DFT results

According to DFT-HSE06, La2PtSe [R-3m] (remark: doubtful) has a mean Fermi velocity of 3.399 10⁵ m/s.
At the DFT-HSE06 level, a neutral aluminum vacancy (site 1 of 3) in Al7As4GaSb4 [R3] (32-atom simulation cell, with respect to the elemental phases) (remark: doubtful: it includes the strain energy of another functional's geometry) shows a formation energy of 2.59 eV.
According to MACE-MPA-0 (machine-learned potential), a neutral nitrogen interstitial defect in CGeY3 [Cmcm] (30-atom simulation cell, with respect to the elemental phases) has a formation energy of -2.23 eV.
At the DFT-PBEsol level, Ti substituting for Sc (8-fold site) in Sc3Zn2Ga [P-3m1] (1 in 18) shows a substitution energy of 0.54 eV.
At the DFT-r2SCAN level, chlorine substituting for sulfur (next to 2 Cu and 1 V) in Cu2RbS4V [Ama2] (1-in-16 replacement) shows a substitution energy of 0.14 eV.
At the DFT (LDA) level, Al5Ni2TaTi2(100) surface [P4/mbm] (film 17.2 angstroms in thickness) (remark: doubtful: it includes the strain energy of another functional's geometry) shows a surface energy of 1.96 J/m2.
According to HSE06+D3, an ultrathin sheet of Ge2S3Se5Sn2 [Pm] (1-layer slab) has a cleavage energy of 0.22 J/m2.
According to r²SCAN+rVV10, the (110) surface of Mg3ScNi4 [P4/mmm] (4.4 Å film) has a surface energy of 1.43 J/m2.
According to r²SCAN+rVV10, neutral sulfur on the selenium site in Al2CaS2Se2 [Cccm] (56-atom simulation cell, with respect to the elemental phases) has a formation energy of -0.52 eV.
At the DFT-PBEsol level, HfO8Ti2W [P-4m2] shows a density of states within about 0.4 eV of the Fermi level of 0.217 states/eV per atom.
At the PBEsol+DMFT level, MnPtNi4 [P2/m] shows a largest lasting moment of a d shell in the paramagnet of 3.685 μB and a largest instantaneous moment of a d shell of 3.825 μB.
At the SOGGA11 level, BaSrPd2Zn2 [C2/m] shows a density of states within about 0.4 eV of the Fermi level of 0.442 states/eV per atom.
At the DFT-r2SCAN level, La2O6PdZn [R-3] shows a lattice constant a of 5.678 Å and a lattice constant c of 13.31 Å.
At the r²SCAN+D3(BJ)-ATM level, neutral indium on the zinc site (site 2 of 2) in InMgRh4Zn2 [P4/mmm] (calculated in a cell of 32 atoms) shows a density of states within about 0.4 eV of the Fermi level of 0.427 states/eV per atom.
According to DFT-r2SCAN, a neutral copper vacancy (site 5 of 6) in ordered Mg0.75Zn0.25Cu2 [Cm] (calculated in a cell of 36 atoms) has a mean outward shift of the defect site's first shell of neighbours of -0.054 Å and a largest shift of a host atom of 0.107 Å.
In experiments on AlAu4 (P213), the volume is 16.59 Å³/atom (diffraction). At the MACE-MPA-0 (machine-learned potential) level, AlAu4 [P2_13] shows a volume of 17.5 Å³/atom.
According to r²SCAN+rVV10, FePd4Ti [Cmmm] has a density of states within about 0.4 eV of the Fermi level of 0.624 states/eV per atom, a spin polarisation near the Fermi level of -41.42 % and a largest spin moment on one atom of 3.163 μB.
At the DFT-PBEsol level, Sn3U [Pm-3m] (remark: not the ground state; doubtful) shows a spin polarisation near the Fermi level of 47.90 % and a largest spin moment on one atom of 1.235 μB.
According to DFT-HSE06, Be2Se3Zn(010) surface [Cc] (film 16.9 angstroms in thickness) has an electron affinity of 2.99 eV.
At the DFT-PBEsol level, the (110) surface of Ti4Ta2C5 [C2/m] (13.3 Å film) shows a surface energy of 3.23 J/m2.
According to HISS, NaO3(100) surface [Imm2] (film 9.3 angstroms in thickness) (remark: doubtful: the cells may differ in a second way, such as a distortion that only some of them made, so their differences needn't come from the stated change) has a density of states within about 0.2 eV of the Fermi level of 0.429 states/eV per atom.
At the PET-MAD-S 1.6 (machine-learned potential) level, Pt2RhSc4Zn(10-10) surface [R-3m] (film 6.6 angstroms in thickness) shows a surface energy of 1.61 J/m2.
According to HSEsol, a neutral palladium vacancy (site 1 of 5) in AgCrPd14 [P4/mmm] (calculated in a cell of 32 atoms) has a density of states within about 0.4 eV of the Fermi level of 0.597 states/eV per atom, a spin polarisation near the Fermi level of -60.30 % and a largest spin moment on one atom of 3.598 μB.
Experimentally, bulk BaO3Ti (P4mm) has a band gap of 3.3 eV. At the DFT-PBEsol level, BaO3Ti(001) surface [P2_1/m] (film 12.6 angstroms in thickness) shows a computed band gap of 3.73 eV.